CeZnCuO4 (I4mm) by LAK (remark: doubtful: it includes the strain energy of another functional's geometry) -> E_f -2.18 eV/atom
ordered ZnTe0.75S0.25 (P-43m), -1.6% (001) biaxial strain by PBE+D3(BJ) -> orientationally averaged effective hole mass (harmonic average) 0.210 m_0, energy relative to the unstrained structure 2.837 meV atom⁻¹, avg. in-plane stress (+ = tension) -1.171 GPa
TaNiAl2 (I4/mmm), at 4.5 GPa by DFT (PBEsol) -> unit cell dimension a 3.819 Å, lattice parameter c 7.723 Å, ρ 8.658 g/cc, avg. NN distance rNN 2.700 Å, distance from nickel to the closest atom in its first coordination shell 2.700 Å, d_max from Ni to its first coordination shell 2.715 Å
Y2Ru3Ni (R-3m), +1% biaxial strain in the (11-20) plane by RPBE -> density of states within about 0.2 eV of the Fermi energy 0.732 states/eV per atom
SnO2 (P6222) by TPSS -> electron band mass 0.36 m_0; vs experiment: SnO2 (P42/mnm): electron mass 0.3 m_e (density-of-states)
TiO2 (P42/nmc) by PET-OMAD-S (machine-learned potential) -> V/N 9.6 Å³/atom; vs experiment: TiO2 (P42/mnm): volume 10.38 Å³/atom (diffraction)
LiCuAl2 (Fm-3m), in the unit cell of LiPdAl2 by r2SCAN meta-GGA -> density of states within about 0.2 eV of the Fermi energy 0.213 states/eV per atom, mean Fermi speed 9.241 10⁵ m/s
CuInGeS4 (I-4), +2.4% (001) biaxial strain by DFT (PBE) -> computed lowest direct band-gap energy E_dir 1.088 eV